r²SCAN+U predicts that Zn3Al4Cr2O12 in C2/m has a formation energy of -2.74 eV per atom.

r²SCAN+U gives SrCaCr(PO4)2 in P-1 a formation energy of -2.92 eV per atom.

r2SCAN predicts that LaRh5Si2 in Immm has a formation energy of -0.84 eV per atom.

r2SCAN predicts that Fe4Co3Ge in R-3m has a formation energy of 0.04 eV per atom.

r2SCAN predicts that Zr2PbSi3 in Pmmn has a formation energy of -0.36 eV per atom.

Experimentally, InN (P63mc) has a formation enthalpy of -4.8 kcal/mol (298 K). r2SCAN gives InN in F-43m a formation energy of -0.09 eV per atom.

r2SCAN predicts that Sc5Pt2Sb in I4/mcm has a formation energy of -1.04 eV per atom.

r²SCAN+rVV10 predicts that ordered Mg0.75Hg0.25O in Pm-3m has a formation energy of -2.11 eV per atom.

r2SCAN predicts that Sc6FeSb2 in P-62m has a formation energy of -0.60 eV per atom.

r²SCAN+rVV10 gives Y8C3N in R-3m a formation energy of -0.65 eV per atom.

HSE06+D3 gives Ge2Te3 in R-3 a formation energy of 0.00 eV per atom.

r2SCAN gives CaPd4Si2 in P42/mnm a formation energy of -0.77 eV per atom.

r²SCAN+U gives Ag2CuP4O12 in C2/c a formation energy of -1.93 eV per atom.

Experimentally, Co2MnAl (alloy, Pm-3m) has a formation enthalpy of -110.4 kJ/mol (298 K, high-temperature direct synthesis calorimetry). r2SCAN predicts that Co2MnAl in Fm-3m has a formation energy of -0.36 eV per atom.

r2SCAN predicts that Y2InSe in P63/mmc has a formation energy of -1.27 eV per atom.

r2SCAN predicts that Y2AgHg in Fm-3m has a formation energy of -0.46 eV per atom.

r2SCAN gives Y4CdS2 in Cmcm a formation energy of -1.44 eV per atom.

HSE06 predicts that orthorhombic Bi2SiO5 in Cmc21 has a formation energy of -1.82 eV per atom.

r2SCAN gives NaZn2GaSe4 in I-42m a formation energy of -0.89 eV per atom.

HSE06+D3 predicts that Cu2InGaTe4 in I-4 has a formation energy of -0.33 eV per atom.

r²SCAN+rVV10 gives inverse perovskite Ba3GeO in Pnma a formation energy of -1.56 eV per atom.

PBEsol gives ScNi2Al in Fm-3m a formation energy of -0.64 eV per atom.

r²SCAN+rVV10 predicts that MnFe2B4 in Immm has a formation energy of -0.29 eV per atom.

r2SCAN predicts that Zr4Zn2O in C2/m has a formation energy of -1.02 eV per atom.

r2SCAN gives CaGe3 in I4/mmm a formation energy of -0.26 eV per atom.

r2SCAN predicts that Fe13Ga3 in Amm2 has a formation energy of -0.08 eV per atom.

r²SCAN+U predicts that CaMn2SnO6 in R3 has a formation energy of -2.26 eV per atom.

r2SCAN gives NdFe6Ga6 in Immm a formation energy of -0.24 eV per atom.

r2SCAN gives Li2CeAs2 in P-3m1 a formation energy of -1.15 eV per atom.

r2SCAN predicts that MgIrBr6 in C2 has a formation energy of -0.83 eV per atom.

r²SCAN+rVV10 gives LiTa2Se4 in Pnnm a formation energy of -1.09 eV per atom.

r2SCAN gives ordered GaSb0.5P0.5 in R3m a formation energy of -0.29 eV per atom.